compound	symmetry	case	observed	method	remark	volume per atom [Å³ per atom]
BaRhIrAl<sub>2</sub>	I-4m2	-	-	PET-OMat-S (machine-learned potential)	-	21.5
SnC	P3m1	-	-	PBEsol	-	15.9
NaBiHf<sub>2</sub>O<sub>6</sub>	R3	-	-	HSE06	-	13.5
MgNi3S4	P-43m	-	-	PBEsol	-	16.4
IrPtSn<sub>4</sub>	P4/mmm	under biaxial strain of -1.6% in the (001) plane	-	LDA	-	21.3
Pt3Al	Pm-3m	-1.6% biaxial strain in the (110) plane	-	PBEsol	-	14.3
Ca<sub>2</sub>ZnSi	Amm2	-	-	SCAN	-	25.0
MgZn<sub>4</sub>Se<sub>5</sub>	I-4	-	-	r2SCAN	-	23.4
InGa<sub>3</sub>Sb<sub>4</sub>	P-43m	-	-	r2SCAN	-	30.4
Cr3Si-type Ti<sub>3</sub>Pt	-	-	volume 15.91 Å³/atom (diffraction)	HSE03	-	15.8
BaNiGe	Pnma	-	volume 25.03 Å³/atom (293 K, diffraction)	GAM	-	28.1
YCu<sub>5</sub>Te	P4/mmm	-	-	HISS	-	18.2
LaGeN<sub>2</sub>F	Cmcm	uniaxial strain ε = -2.4% along [100]	-	r2SCAN	-	15.7
ZrTa<sub>2</sub>Al<sub>4</sub>	I4/mmm	-	-	MS-B86bl	-	17.5
LiRhSe<sub>2</sub>	P-3m1	-	-	PBEsol	-	17.5
ZrInAl2	I-4m2	-	-	SCAN	-	18.8
NbSnS<sub>2</sub>Se<sub>2</sub>	P-3m1	under biaxial strain of -1.2% in the (0001) plane	-	LDA	-	20.7
AgMg<sub>2</sub>GaO<sub>4</sub>	I-42m	-	-	HSE06	-	12.7
SnPbZn<sub>2</sub>SeTe<sub>3</sub>	Pm	-	-	LDA	-	29.2
Fr<sub>2</sub>PdH<sub>6</sub>	Fm-3m	under 3 GPa	-	PBEsol	-	17.4
palladium(II) selenide	P4<sub>2</sub>/mmc	under 1.5 GPa	PdSe (P42/mbc) at ambient pressure: volume 19.50 Å³/atom (153 K, diffraction)	vdW-DF3-opt1	-	21.3
LiRuBi<sub>2</sub>O<sub>6</sub>	R3	-	-	r2SCAN	not the ground state	12.6
YIr2Sn	I4/mmm	-	-	PBEsol	-	17.8
antiperovskite Mg<sub>3</sub>NSb	-	-	-	vdW-DF-cx	-	16.9